Computed values

hexagonal ReB2 [P63/mmc], at 12 GPa by PBEsol -> volume 8.7 Å³ per atom; vs observed: ReB2 (P63/mmc) at ambient pressure: volume 9.08 Å³/atom (diffraction)
NbV3Fe4Sb4 [P-43m, cubic] by PET-OMAD-S (machine-learned potential) -> volume 16.0 Å³ per atom
rock-salt SrS [Fm-3m] by MACE-MPA-0+D3(BJ) (machine-learned potential) -> volume 26.8 Å³ per atom; vs observed: volume 27.14 Å³/atom (diffraction)
cubic perovskite CsCaBr3 by SCAN -> volume 37.0 Å³ per atom